Calculations on a neutral Nb vacancy in Ta3NbP4 in Imm2 (32-atom cell, from the pure elements) with r2SCAN yield a defect formation energy of 4.83 eV.
Calculations on a (11-20) film of V3PO7 (about 8 Å thick (on the ordered crystal's own axes), with Ti for the outermost V) with r2SCAN yield an ionization energy of 6.02 eV.
With OFR2, we obtain for a thin film exposing the (100) face of Co2PtSi2 (with a thickness of about 13 Å, orientation given in the ordered crystal's own axes) a work function of 4.82 eV.
With PBEsol+DMFT, we obtain for Al(Mn) in Ag4Mn3Te8 in R-3m (1-in-6 replacement) a largest lasting moment of a d shell in the paramagnet of 3.869 μB and a largest instantaneous moment of a d shell of 3.985 μB.
Calculations on Pb(Si) in C40 chromium disilicide (1-in-18 replacement) with r2SCAN yield a lattice constant a of 4.437 Å, a lattice constant c of 6.399 Å, a mean distance from the doped site to its 10 nearest neighbours of 2.639 Å and a change in volume per atom of 4.664 %.
Calculations on Na substituting for Zr in ZrIrPt2 in P4/mmm (1 in 8) with r2SCAN yield a density of states within about 0.4 eV of the Fermi level of 0.574 states/eV per atom.
With HSE06, we obtain for V(Ca)⁰ in Rb4CaBr6 in R-3c (44 atoms per supercell) a net spin moment of the cell of 2 μB.
With GAM, we obtain for PtAu2 in P-3m1 (remark: doubtful: it includes the strain energy of another functional's geometry) an energy of formation of 0.04 eV/atom.
Calculations on V(Ti)⁰ (6-fold site) in Ti3C2As in P63/mmc (48-atom cell, chemical potentials of the pure elements) with HSE06 (remark: doubtful: it includes the strain energy of another functional's geometry) yield a defect formation energy of 7.55 eV.
Calculations on O(N) (site 2 of 5) in Ga2Al4N5As in Cm (1-in-10 replacement) with r2SCAN yield a density of states within about 0.4 eV of the Fermi level of 0.094 states/eV per atom.
With r²SCAN+rVV10, we obtain for Pb(Sr)⁰ in Sr4PbO5 in I4 (30-atom cell, chemical potentials of the pure elements) (remark: doubtful: it includes the strain energy of another functional's geometry) a defect formation energy of 3.83 eV.
With PBEsol+DMFT, we obtain for the (100) surface of VO in P4/nmm (7.0 Å film) a largest lasting moment of a d shell in the paramagnet of 0.999 μB, a largest instantaneous moment of a d shell of 1.913 μB and a mass enhancement of the quasiparticles of 1.744.
With vdW-DF3-opt2, we obtain for a (100) slab of HCdOF in Pmn21 (slab thickness = 12.1 Å) (remark: doubtful: it includes the strain energy of another functional's geometry) a surface energy of 0.76 J/m2.
With PBEsol, we obtain for the (001) surface of Ag2CuIn4 in C2/m (16.2 Å film) a surface energy of 0.75 J/m2.
Calculations on Ni2InGa2 in P-3m1 with WC yield a theoretical band gap of 0.00 eV.
Calculations on Ag(Y)⁰ in SrYAgSTe2 in Cmcm (36-atom cell, chemical potentials of the pure elements) with r²SCAN+D3(BJ)-ATM yield a defect formation energy of 5.73 eV.
With HSE12, we obtain for Po(Mg)⁰ in MgIn2Po4 in I-4 (35 atoms per supercell) (remark: doubtful: the run may have ended in a false, metastable or unconverged electronic or spin state) a theoretical widest gap near the Fermi level of 0.983 eV.
Calculations on Sn(Al) (site 1 of 2) in AgAl4 in I4/m (1-in-32 replacement) with PBEsol yield a density of states within about 0.4 eV of the Fermi level of 0.382 states/eV per atom.
Calculations on ZnO (zinc(II) oxide) in Pnma with PBEsol yield a volume of 12.1 Å³/atom. As measured, ZnO (P63mc) has a volume of 11.80 Å³/atom (diffraction).
Calculations on MgSc2Mn in P4/mmm with HSE06 yield a density of states within about 0.2 eV of the Fermi level of 0.677 states/eV per atom, a spin polarisation near the Fermi level of -38.99 % and a largest spin moment on one atom of 3.886 μB.
With optB86b-vdW, we obtain for SrPtPoO6 in P312 a mean electron mass of 0.94 m_e.
Calculations on P(N) (site 1 of 4) in Hf3N2O3 in Cm (1-in-8 replacement) with PET-OMat-S+D3(BJ) (machine-learned potential) yield a substitution energy of 4.05 eV.
Calculations on a (010) slab of PbCd2Se3 in C2/c (slab thickness = 12.3 Å) with r2SCAN yield an electron affinity of 3.96 eV.
Calculations on Ge(P) in FePO4 (iron(III) phosphate) in C2 (1-in-4 replacement) with HSE06 yield a theoretical widest gap near the Fermi level of 2.651 eV, a theoretical gap between filled and empty levels of 0.317 eV, a net spin moment of the cell of 1 μB and a largest spin moment on one atom of 4.176 μB.